Calculated properties

At the r2SCAN+rVV10 level, CoTeSe2 [P21/m] shows an electrons per atom (filled shells, Co 3d) of 7.7, a band centre from the Fermi level (filled shells, Co 3d) of -1.73 eV, an electrons per atom (filled shells, Te 5s) of 1.9, a band centre from the Fermi level (filled shells, Te 5s) of -11.47 eV, an electrons per atom (filled shells, Te 5p) of 3.9 and a band centre from the Fermi level (filled shells, Te 5p) of -3.18 eV.
According to r2SCAN+rVV10, Fr2AgScBr6 [#225] has a mean Bader charge (Fr) of 0.87 e, a mean Bader charge (Ag) of 0.57 e, a mean Bader charge (Sc) of 1.91 e and a mean Bader charge (Br) of -0.70 e.
According to r2SCAN, Cr3CoAs4 [#10] has a states at the Fermi level per eV per atom of its element (Cr 3d) of 0.41, a states at the Fermi level per eV per atom of its element (Co 3d) of 0.69, a states at the Fermi level per eV per atom of its element (As 4s) of 0.025 and a states at the Fermi level per eV per atom of its element (As 4p) of 0.25.
According to r2SCAN, HfTa4Nb2 [#40] has a resistivity times mean free path along worst axis of 29.8 ×10⁻¹⁶ Ω m².
At the HSE06 level, TlAcSeS [#160] shows a computed least direct gap of 2.61 eV, a computed band gap with spin-orbit coupling of 2.46 eV and a computed least direct gap with spin-orbit coupling of 2.46 eV.
According to r2SCAN+U, Sr2MnCmO6 [#14] has a states at the Fermi level of 0.31 per eV per atom.
At the r2SCAN level, NaTm(SO4)2 [#11] shows a bulk modulus of 42 GPa.
At the r2SCAN+U shifted to the HSE06 gap level, MgFe2PdO6 [#146] shows an onset of direct absorption at 1 per μm of 2.76 eV, a computed onset above band gap of 0.03 eV, an onset of direct absorption at 10 per μm of 2.80 eV, a direct absorption at 589 nm of 0.00 per μm and an efficiency of an ideal solar cell 0.5 μm thick by direct absorption of 7.7 %.
According to r2SCAN, Na3Cu(NO3)(P2O7)·3H2O [#11] has a shear modulus of 17.8 GPa, a Young's modulus of 45.2 GPa, a Poisson ratio of 0.27, a density of 2.50 g/cm³, a hydrostatic bulk modulus of 32.4 GPa and a universal anisotropy index of 0.63.
At the r2SCAN+rVV10 shifted to the HSE06 gap level, C22H10N8PtS8 [P-1] shows a refractive index at 589 nm (at 53° from b) of 2.08, a refractive index at 589 nm (at 32° from a) of 2.83 and a refractive index at 589 nm (at 41° from b) of 4.53.
At the r2SCAN level, ZnGa12Al6 [#148] shows an electrons per atom (filled shells, Al 3p) of 2.0 and a band centre from the Fermi level (filled shells, Al 3p) of -4.53 eV.
According to r2SCAN+U, Ra4LaMn3O12 [#166] has a states at Fermi level with spin-orbit coupling of 0.59 per eV per atom.
At the r2SCAN+rVV10 level, K2Y2SnS6 [C2/m] shows a hole mass (along b) of 0.59 m_e, a hole mass (along a) of 1.6 m_e and a hole mass (normal to the ab plane) of 23 m_e.
According to r2SCAN, BiHfTaO6 [#163] has an electron mass (in the ab plane) of 1.0 m_e and an electron mass (along c) of 0.59 m_e.
At the r2SCAN level, MnPd3Al4 [#123] shows an energy of formation of -0.7 eV/atom.
According to r2SCAN, ZnInAlF6 [#74] has an electrons per atom (filled shells, Al 3p) of 0.5, a band centre from the valence band top (filled shells, Al 3p) of -4.97 eV, an electrons per atom (filled shells, F 2p) of 5.7 and a band centre from the valence band top (filled shells, F 2p) of -3.61 eV.
According to HSE06, Fe2O3 [Pna21] has a sizes of the largest moments within atomic spheres (Fe) of 3.95 μB and a sizes of the largest moments within atomic spheres (O) of 0.19 μB. Measurements on Fe2O3 (Pna21) find an ordered moment of 3.7 μB (nanostructure, for Fe, neutron powder diffraction at 200 K).
According to r2SCAN shifted to the HSE06 gap, Na2ZrSe2S [#12] has a refractive index at 589 nm (nearly perpendicular to the ab plane) of 2.67, a refractive index at 589 nm (along b) of 2.89 and a refractive index at 589 nm (at 7° from a) of 3.00.
At the HSE06 level, NaZrO(PO4) [#15] shows a computed least direct gap of 5.90 eV and a computed band gap with spin-orbit coupling of 5.87 eV.
According to r2SCAN, YCoSiN [#129] has a reflectance (450 nm) of 34 %, a reflectance (550 nm) of 34 %, a reflectance (633 nm) of 29 % and a reflectance (650 nm) of 30 %.
According to r2SCAN, NaCuTiSe3 [#11] has an electron density of states mass of 1.3 m_e, an effective density of conduction states at 300 K of 3.8e+19 per cm³, a distance to the next conduction band of 0.09 eV, a hole mass of 0.82 m_e, a hole density of states mass of 1.9 m_e and an effective density of valence states at 300 K of 6.4e+19 per cm³.
At the r2SCAN level, Hf2Ni2Ir [#127] shows a resistivity times mean free path along worst axis of 12.3 ×10⁻¹⁶ Ω m².
At the r2SCAN+rVV10 shifted to the HSE06 gap level, C24H24Cu2N6O12 [#2] shows a refractive index at long wavelengths of 1.77, an electronic permittivity of 3.12, a refractive index at 589 nm of 1.80, a birefringence at long wavelengths of 0.425, a birefringence at 589 nm of 0.468 and a Abbe number of 28.
According to r2SCAN+rVV10, CsCo2Se3 [#63] has a field gradient Vzz (Cs) of 3.32 ×10²¹ V/m², a field gradient's asymmetry (Cs) of 0.91, a quadrupole coupling size (Cs) of 0.276 MHz, a highest NQR line (Cs) of 0.054 MHz, a field gradient Vzz (Co) of -3.26 ×10²¹ V/m² and a field gradient's asymmetry (Co) of 0.83.
According to r2SCAN, ZrCo4Sn6 [#121] has a states at Fermi level with spin-orbit coupling of 0.50 per eV per atom.
According to r2SCAN, Co2Rh4Ir5 [#12] has an energy of formation of 0.0 eV/atom.
At the r2SCAN level, MnPd6Ag3 [#11] shows an electrons per atom (filled shells, Mn 3d) of 5.4, a band centre from the Fermi level (filled shells, Mn 3d) of -3.05 eV, an electrons per atom (filled shells, Pd 4d) of 9.5, a band centre from the Fermi level (filled shells, Pd 4d) of -2.16 eV, an electrons per atom (filled shells, Ag 4d) of 9.8 and a band centre from the Fermi level (filled shells, Ag 4d) of -4.25 eV.
According to r2SCAN, Pb7Cl2F12 [P-6] has an electron mass (in the ab plane) of 3.0 m_e and an electron mass (along c) of 0.87 m_e.
At the r2SCAN level, YPd3O6 [#65] shows a volume of 12 Å³/atom.
According to r2SCAN, Ca2YMgS4 [P2/m] has a resistivity times mean free path along worst axis of 32.1 ×10⁻¹⁶ Ω m².
According to r2SCAN, Ca2La3Mg3 [Immm] has a net moment of 0.1 μB/atom.
At the r2SCAN level, ScZr3Mo8 [#160] shows an energy of formation of -0.1 eV/atom.